Simulation summary

Y2Ge2O7 [C2/m], (001) in-plane biaxial strain of +1% by r2SCAN meta-GGA => energy difference ΔE with respect to the unstrained lattice 1.571 meV/atom, ⟨σ_∥⟩ (tension positive) 1.779 GPa
RuMoCN [Amm2] by DFT (PBEsol) (remark: without LO-TO splitting) => highest Γ-point phonon frequency 693 cm⁻¹
NaCaCO3F [P-6m2] by evGW0@r²SCAN => computed VBM–CBM gap 7.14 eV
Ta4ZrNb [P2/m] by SG4 (remark: doubtful: it includes the strain energy of another functional's geometry) => ΔH_mix relative to Ta2Nb (I4/mmm) and Ta2Zr (I4/mmm) 27.23 meV/atom
Sr2Sn4Sb3As [Cm] by HSE06 hybrid DFT => cell volume per atom 31.5 Å³ per atom
Sr2AlNbO6 [I4/m] by DFT (PBEsol) => cell volume per atom 11.7 Å³ per atom
RbAgC2 [P4/mmm] by RPA@r²SCAN => ΔE_f 0.30 eV atom⁻¹
Zr2Co [I4/mcm] by HSE06 hybrid DFT => cell volume per atom 18.3 Å³ per atom; vs measured: volume = 18.62 Å³/atom (diffraction)
Te2Se [R3m] by HSE06+D3(BJ) => computed direct band gap 0.956 eV
ZrTiTe4 [P2/m] by DFT-LDA (remark: doubtful) => density of electronic states g(E) within roughly 0.2 eV on either side of the Fermi level 0.346 states/eV per atom
CsPbCO3F [P-6m2], (0001) in-plane biaxial strain of +0.5% by DFT (PBEsol) => cell volume per atom 17.9 Å³ per atom; vs measured: unstrained CsPbCO3F (P-6m2): volume = 18.35 Å³/atom (293 K, diffraction)
Mg2PtPd [P4/mmm] by r²SCAN+rVV10 => cell volume per atom 15.4 Å³ per atom